formula; symmetry; case; experiment; method; remark; calculated bandgap energy [eV]
C₁₂H₁₂N₂Se₂; P1̄, #2; at 3 GPa; -; HSE06+D3; -; 2.87
Al₃Ag₅; C2/m, #12; -; -; HISS; -; 0.00
H2TaNbO6; R3; -; -; evGW@r2SCAN; -; 3.99
Ag₆La₂Ca; P6/mmm, #191; -0.8% uniaxial strain along [11-20]; -; HSE06; -; 0.00
Pd₂NpSi₂; I4/mmm, #139; +2.4% biaxial strain in the (110) plane; -; LDA; not the ground state; 0.00
Ba2Zn7Cd; P-4m2; +2% uniaxial strain along [110]; -; WC; -; 0.00
4H-SiC; P6₃mc, #186; +3.6% shear strain between [1-100] and [0001]; unstrained SiC (4H, P63mc): band gap = 3.2 eV (298 K); HSE06; -; 2.97
Cu₂Fr₂Br₃Cl₃; R3̄m, #166; -; -; HSE06; -; 0.00
C₁₈H₁₀Cl₂O₂S₂; P1̄, #2; -; optical gap = 2.08 eV (295 K, optical spectroscopy); HLE17; -; 1.51
B11 AuTi; P4/nmm, #129; +1.6% uniaxial strain along [001], other dimensions held; -; vdW-DF; -; 0.00
Co₂Ti₂SiGe; Pmc2₁, #26; Pmc21 order with 25% unlike pairs; -; HSE06; -; 0.00
Zn₄Sr₂GeSi₃; P4̄m2, #115; +2% biaxial strain in the (001) plane; -; HSE06; -; 0.00
LuSbO₄; P2₁/c, #14; -; -; r²SCAN; -; 3.13
LaCrCl2F4; I4/mmm; +2% biaxial strain in the (001) plane; -; HSE06; -; 4.17
InAlGa₄N₆; Cmmm, #65; +0.8% uniaxial strain along [001]; -; GW (G₀W₀@r2SCAN); -; 1.36
NbMo3Se6Te2; P3m1; at 4 GPa; -; r2SCAN+D3(BJ); -; 0.00